With PBEsol, we obtain for Ti2N2O (Cmc21) (+2% strain applied along the [100] axis) a V/N of 16.3 Å³/atom.
Experimentally, AlAs (F-43m) has a volume of 22.67 Å³/atom (diffraction). With PET-MAD-S 1.6 (machine-learned potential), we obtain for cubic aluminum arsenide a V/N of 22.9 Å³/atom.
Calculations on Ge3Si7 (R3m) (-0.8% (010) biaxial strain) with Tersoff (force field) yield a V/N of 20.5 Å³/atom.
With SevenNet-0 (machine-learned potential), we obtain for CrFePtNi (Pmm2) a V/N of 12.6 Å³/atom.
Calculations on Ru3PdGeSi3 (Pm) with r2SCAN yield a V/N of 14.0 Å³/atom.
With LDA, we obtain for SnGe5 (C2/m) (+1% (001) biaxial strain) a V/N of 23.9 Å³/atom.
Calculations on SnPtSSe3 (Pm) with r2SCAN+D3(BJ) yield a V/N of 22.8 Å³/atom.
Calculations on GeSnO2 (P21/m) with PET-OMat-S (machine-learned potential) yield a V/N of 17.0 Å³/atom.
With LDA, we obtain for AlGaIn2O6 (P-6m2) a V/N of 11.1 Å³/atom.
Calculations on NbTaN2 (P-6m2) with LDA yield a V/N of 10.5 Å³/atom.
Calculations on Sn7Si (P3m1) (-0.75% (10-10) biaxial strain) with r2SCAN yield a V/N of 32.9 Å³/atom.
With PBE+D3(BJ), we obtain for CuSn3O4 (P4mm) a V/N of 17.0 Å³/atom.
When NbN (Fm-3m) is measured, the volume is 10.57 Å³/atom (diffraction). With r2SCAN+rVV10, we obtain for cubic niobium nitride a V/N of 11.0 Å³/atom.
Calculations on Hg2Cd4S3Se3 (P-3m1) with PBE yield a V/N of 22.6 Å³/atom.
With PBE, we obtain for TaZr2NbO8 (P-4m2) a V/N of 11.2 Å³/atom.
With PBE, we obtain for SnCuGd (P63mc) a V/N of 22.3 Å³/atom.